crystal & space group & system & theory & remark & result & observed \\
\hline
wurtzite lithium fluoride & P6₃mc & -2% biaxial strain parallel to (112̄0) & PBE0@PBE & - & calculated electronic band gap 10.7 eV & unstrained LiF (rock salt, Fm-3m): band gap = 13.7 eV (mostly low-temperature values) \\
monoclinic ordered Mg₀.₅Zn₀.₅WO₄ & P2 & - & HSE06@PBE & - & calculated electronic band gap 4.9 eV & - \\
rhombohedral ordered Mg₀.₅Zn₀.₅GeO₃ & R3 & - & SevenNet-l3i5 (machine-learned potential) & - & elastic stiffness coefficient c44 47.17 GPa; VRH Poisson's ratio 0.309; aggregate compressional wave velocity VP 6.886 km/s; transverse sound velocity vt of the polycrystalline aggregate 3.623 km/s; Debye temperature from elastic wave velocities 555.7 K & - \\
tetragonal Sb₂S₂Te & I4/mmm & - & LDA & doubtful & DOS near EF (about ±0.2 eV) 0.154 states/eV per atom & - \\
hexagonal SiO₂ (silica) & P6₂22 & - & PET-OMat-S (machine-learned potential) & - & V/N 14 A^3/atom & volume = 13.23 Å³/atom (diffraction) \\
TaNbO4 & P21/c & +3.6% biaxial strain in the (100) plane & GGA-PBEsol & - & V/N 12 A^3/atom & - \\
Ag3Sb & P-6m2 & +2% biaxial strain in the (0001) plane, other dimensions held & AM05 & doubtful & DOS near EF (about ±0.2 eV) 0.361 states/eV per atom; average Fermi velocity 9.444 10⁵ m/s & - \\
orthorhombic PbSnO₃ (lead metastannate) & Amm2 & uniaxial strain ε = -1% along [001] & MACE-MPA-0 (machine-learned potential) & - & V/N 14 A^3/atom & unstrained PbSnO3 (Fd-3m): volume = 15.39 Å³/atom (diffraction) \\
TaNb3Bi4 & Pmm2 & at 3 GPa & GGA-PBE & - & lattice parameter a 3.818 Å; unit cell dimension b 3.828 Å; unit-cell parameter c 12.37 Å; calculated density 11.90 g/cm3; average nearest-neighbor distance ⟨dNN⟩ 2.862 Å; d_min(Ta–first shell) 2.863 Å & - \\
SnGeO4 & I41/a & - & PET-MAD-S 1.6 (machine-learned potential) & - & bulk elastic modulus 200 GPa & - \\
orthorhombic VPtNi & Imm2 & uniaxial strain ε = +2% along [100] & GGA-PBE & - & V/N 13 A^3/atom & - \\
tetragonal FeCoNiAl & P4mm & - & GGA-PBE & - & magnetic moment 1.1 μB/atom & - \\
rhombohedral AgTaO₃ (silver tantalate) & R3̄c & - & GGA-PBEsol & - & V/N 12 A^3/atom & AgTaO3 (R3c): volume = 12.10 Å³/atom (diffraction) \\
monoclinic AgAl & Pm & under biaxial strain of +3% in the (001) plane, other dimensions fixed & EAM (force field) & - & energy relative to the unstrained structure 17.28 meV per atom; mean biaxial stress (tension positive) 4.780 GPa & - \\
tetragonal Fe₂CoPd & P4/mmm & uniaxial strain ε = -1.2% along [001] & GGA-PBEsol & - & V/N 12 A^3/atom & - \\
orthorhombic CrFeHfGe₂ & Pbcm & - & GGA-PBE & - & lattice parameter a 7.715 Å; unit cell dimension b 7.273 Å; unit-cell parameter c 5.134 Å & - \\
wüstite (iron(II) oxide) & - & - & LDA & - & V/N 9 A^3/atom & volume = 10.12 Å³/atom (298 K, diffraction) \\
beta-GaSe & P63/mmc & +2.25% shear strain between [1-100] and [0001] & PBE+D3(BJ) & - & average nearest-neighbor distance ⟨dNN⟩ 2.459 Å; d_min(Se–first shell) 2.475 Å; d_max from Se to its first coordination shell 2.477 Å & - \\
monoclinic BiSb (bismuth antimonide) & P2/c & -0.5% biaxial strain parallel to (001) & GGA-PBEsol & - & V/N 32 A^3/atom & - \\
orthorhombic DyMnSi & Pnma & - & GGA-PBE & - & lattice parameter a 6.956 Å; unit cell dimension b 4.107 Å; unit-cell parameter c 7.713 Å & - \\
monoclinic As₄O₄SeTe & C2/m & - & MACE-MPA-0 (machine-learned potential) & without LO-TO splitting & highest Γ-point phonon frequency 616 1/cm & - \\
trigonal K₂BiAsSnS₆ & P3 & +2% biaxial strain parallel to (0001) & rSCAN & - & calculated electronic band gap 1.3 eV & - \\
C14 ScFe₂ & P6₃/mmc & -2% biaxial strain parallel to (101̄0) & GGA-PBEsol & - & magnetic moment 0.7 μB/atom & unstrained ScFe2 (P63/mmc): net moment = 0.967 μB/atom (at 4.2 K, by magnetometry) \\
KMn4O5F & P-4m2 & - & PBE+U & - & V/N 13 A^3/atom & - \\
tetragonal Na₂Zn₂CS & P4mm & - & GGA-PBEsol & - & calculated electronic band gap 0.9 eV & - \\
monoclinic InS (indium monosulfide) & C2/m & - & vdW-DF-cx & - & lowest optical-branch frequency at the BZ center (negative for an imaginary mode) 39.64 1/cm & - \\
NaMoS3 & Pm-3m & - & LDA & - & bulk elastic modulus 97 GPa & - \\
Nb2MnFe & P4/mmm & - & GGA-PBE & - & DOS near EF (about ±0.2 eV) 0.788 states/eV per atom; spin polarization ratio near the Fermi energy 50.25 %; largest local spin magnetic moment μ_spin 1.221 μ_B & - \\
rhombohedral Li₂RhPtGa₄ & R3̄m & under biaxial strain of +2% in the (0001) plane, other dimensions fixed & GGA-PBE & - & calculated electronic band gap 0.0 eV & - \\
LiBiO3 & R-3c & - & GGA-PBEsol & - & electron band mass 0.54 m0 & - \\
rhombohedral ordered PbSe₀.₅Te₀.₅ & R3̄m & - & GGA-PBE & - & calculated density 7.904 g/cm3; average nearest-neighbor distance ⟨dNN⟩ 3.162 Å; lattice parameter a 4.518 Å; unit-cell parameter c 22.14 Å; average Pb-site bond length (6 nearest neighbors) 3.196 Å & - \\
rutile titanium dioxide & P4₂/mnm & - & revPBE & - & calculated electronic band gap 1.9 eV & band gap = 3.0 eV (rutile) \\